Pb4SiO4Br4 (P21/c): theory against experiment

Volume
- calculated, DFT-r2SCAN: 24.12 Å³/atom
- calculated, r2SCAN+rVV10: 23.32 Å³/atom
- lab: 23.57 Å³/atom (diffraction)